DFT results

| crystal | symmetry | measured | functional | volume per atom [Å³ per atom] |
|---|---|---|---|---|
| rubidium lead bromide RbPb<sub>2</sub>Br<sub>5</sub> | I4/mcm, No. 140 | volume = 32.05 Å³/atom (diffraction) | r2SCAN+rVV10 | 31.7 |
| intermetallic BaYIr<sub>4</sub> | F-43m, No. 216 | - | r2SCAN meta-GGA | 19.0 |